Calculated properties

- HfPtS4 (P-3m1), neutral Pt-site vacancy, 24 atoms/cell: HSE06+D3(BJ) calculated widest gap in the density of states around EF 1.106 eV, calculated E_gap (HOMO-LUMO) 1.106 eV
- ZnTiN2 (I-42d), substitutional P impurity at the N site, site fraction 1/16: B1WC calculated widest gap in the density of states around EF 2.087 eV, calculated E_gap (HOMO-LUMO) 2.087 eV
- PbSn2ZnS4 (Cm): SCAN calculated widest gap in the density of states around EF 1.300 eV, calculated E_gap (HOMO-LUMO) 1.300 eV
- TaNbO5 (C2): mBJ calculated widest gap in the density of states around EF 3.621 eV, calculated E_gap (HOMO-LUMO) 3.621 eV
- SrLaAgSSe2 (Cmcm), As substituting for Se, 1 in 12: HSE06 hybrid DFT (remark: doubtful) calculated widest gap in the density of states around EF 1.444 eV, net μ_spin per cell 1 Bohr magnetons, maximum site-projected spin moment 0.376 Bohr magnetons
- alpha-Mg3N2, substitutional Ga impurity at the Mg site, site fraction 1/24: DFT (PBEsol) calculated widest gap in the density of states around EF 1.381 eV, calculated E_gap (HOMO-LUMO) 0.000 eV [measured: undoped Mg3N2 (Ia-3): band gap = 2.8 eV]
- MgTi2O5 (C2/c), substitutional vanadium impurity at the Ti site, site fraction 1/12: r2SCAN50 calculated widest gap in the density of states around EF 7.663 eV, calculated E_gap (HOMO-LUMO) 7.663 eV, net μ_spin per cell 1 Bohr magnetons, maximum site-projected spin moment 0.834 Bohr magnetons [measured: undoped MgTi2O5 (alloy, Cmcm): band gap = 3.4 eV]
- TaCoSi (F-43m): TM calculated widest gap in the density of states around EF 1.266 eV, calculated E_gap (HOMO-LUMO) 1.266 eV
- Sr2LuBiO6 (C2/m): HSE06 hybrid DFT calculated widest gap in the density of states around EF 3.564 eV, calculated E_gap (HOMO-LUMO) 3.564 eV
- Hf2SnS5Se, sheet: DFT (PBEsol) calculated widest gap in the density of states around EF 0.726 eV, calculated E_gap (HOMO-LUMO) 0.726 eV
- Sr3Al2P4 (C2/c), substitutional Ge impurity at the P site (site 1 of 2), site fraction 1/16: HSE06 hybrid DFT calculated widest gap in the density of states around EF 0.996 eV, calculated E_gap (HOMO-LUMO) 0.649 eV, net μ_spin per cell 1 Bohr magnetons, maximum site-projected spin moment 0.272 Bohr magnetons
- Tl5F3Br2 (C2/m), substitutional O impurity at the F site (4-fold site), site fraction 1/9: HSE06 hybrid DFT calculated widest gap in the density of states around EF 1.276 eV, calculated E_gap (HOMO-LUMO) 1.010 eV, net μ_spin per cell 1 Bohr magnetons, maximum site-projected spin moment 0.303 Bohr magnetons
- Sb2S3, neutral S antisite on the Sb site (site 2 of 2) in a sheet, 30 atoms/cell: HSE06 hybrid DFT calculated widest gap in the density of states around EF 0.659 eV
- GeS2 (Pc), Te substituting for S (site 7 of 12), 1 in 24: HSE06 hybrid DFT calculated widest gap in the density of states around EF 2.967 eV, calculated E_gap (HOMO-LUMO) 2.967 eV [measured: undoped GeS2 (phase not stated): band gap = 3.4 eV]
- Cd5HgS4Te2 (P1), Se substituting for S (site 3 of 4), 1 in 16: LC-ωPBE calculated widest gap in the density of states around EF 5.627 eV, calculated E_gap (HOMO-LUMO) 5.627 eV
- MgBi4O8 (P1), Se substituting for Bi (site 3 of 4), 1 in 8: HSE06 hybrid DFT calculated widest gap in the density of states around EF 1.460 eV, calculated E_gap (HOMO-LUMO) 0.000 eV
- Cu2PtC6N8H6 (P-3m1), neutral Cu vacancy, 69-atom cell: HSE06+D3(BJ) calculated widest gap in the density of states around EF 3.359 eV, calculated E_gap (HOMO-LUMO) 0.000 eV, net μ_spin per cell 1 Bohr magnetons, maximum site-projected spin moment 0.293 Bohr magnetons
- Mo4Se5Te3 (Pm), substitutional S impurity at the Te site (site 2 of 3), site fraction 1/6: HSE06+D3(BJ) calculated widest gap in the density of states around EF 1.237 eV, calculated E_gap (HOMO-LUMO) 1.237 eV
- Al4CO4 (Cmc21), Pt substituting for Al (site 1 of 3), 1 in 24: evGW@r2SCAN (remark: doubtful) calculated widest gap in the density of states around EF 3.131 eV
- AgIn3As2S2 (P-4m2), neutral In vacancy (next to 4 As), 32-atom cell: HSE06 hybrid DFT calculated widest gap in the density of states around EF 0.653 eV, calculated E_gap (HOMO-LUMO) 0.000 eV
- LaBi2O4I (P4/mmm), neutral Xe interstitial defect, 32 atoms/cell: M06-2X calculated widest gap in the density of states around EF 3.311 eV, calculated E_gap (HOMO-LUMO) 3.311 eV
- MoIn2SbO8 (Cmmm), neutral O vacancy (next to 1 Mo), 24-atom cell: B3PW91 (remark: not the ground state) calculated widest gap in the density of states around EF 1.236 eV, calculated E_gap (HOMO-LUMO) 1.236 eV, net μ_spin per cell 1.999 Bohr magnetons, maximum site-projected spin moment 0.858 Bohr magnetons
- Hg2Zn2Se3Te (P-4m2), neutral Zn antisite on the Se site (next to 4 Zn), 32 atoms/cell: HSE06 hybrid DFT (remark: doubtful) calculated widest gap in the density of states around EF 0.532 eV, net μ_spin per cell 0.499 Bohr magnetons, maximum site-projected spin moment 0.046 Bohr magnetons
- HfV2MoO10 (Pmn21), substitutional In impurity at the Hf site, site fraction 1/4: HSE06 hybrid DFT calculated widest gap in the density of states around EF 1.939 eV, calculated E_gap (HOMO-LUMO) 1.620 eV, net μ_spin per cell 1 Bohr magnetons, maximum site-projected spin moment 0.501 Bohr magnetons
- rhombohedral LaGaO3 (R-3c), W substituting for Ga, 1 in 8: DD-PBE0 calculated widest gap in the density of states around EF 3.070 eV, calculated E_gap (HOMO-LUMO) 2.627 eV, net μ_spin per cell 3 Bohr magnetons, maximum site-projected spin moment 1.530 Bohr magnetons [measured: undoped LaGaO3 (orthorhombic perovskite, Pnma): band gap = 4.4 eV]
- wolframite-type MgMoO4, substitutional Si impurity at the Mg site, 25% Si-doped: DD-r2SCANH (remark: doubtful: a hybrid seldom loses a moment, so this one has probably kept a false state from its start) calculated widest gap in the density of states around EF 2.443 eV, calculated E_gap (HOMO-LUMO) 2.443 eV, net μ_spin per cell 0.000 Bohr magnetons, maximum site-projected spin moment 0.562 Bohr magnetons [measured: MgMoO4 (C2/m): optical gap = 4.97 eV (the energy at which the edge's Urbach tails converge, from 100 to 500 K, by optical absorption, on a single crystal)]
- Li2HfTeO6 (R3): HSE06 hybrid DFT calculated widest gap in the density of states around EF 5.104 eV, calculated E_gap (HOMO-LUMO) 5.104 eV [measured: band gap = 3.98 eV (powder)]
- Cd2HgS3 (Cm): r2SCAN meta-GGA calculated widest gap in the density of states around EF 0.970 eV, calculated E_gap (HOMO-LUMO) 0.970 eV
- CaGeO3 perovskite (Pnma), substitutional As impurity at the O site (5-fold site), site fraction 1/24: DFT (PBEsol) calculated widest gap in the density of states around EF 0.585 eV, calculated E_gap (HOMO-LUMO) 0.585 eV
- MgCd2SnO4 (Amm2), neutral Mg-on-Cd antisite, 32-atom cell: DSH (remark: doubtful: a label or description may not fit the structure that was computed) calculated widest gap in the density of states around EF 1.661 eV
- TlCu2BiCl6 (R-3): HSE06 hybrid DFT calculated widest gap in the density of states around EF 3.379 eV, calculated E_gap (HOMO-LUMO) 3.379 eV
- Ga5Al2P7 (R3m), neutral Ga-site vacancy (site 5 of 5), 42 atoms/cell: DFT (PBEsol) calculated widest gap in the density of states around EF 0.890 eV, calculated E_gap (HOMO-LUMO) 0.000 eV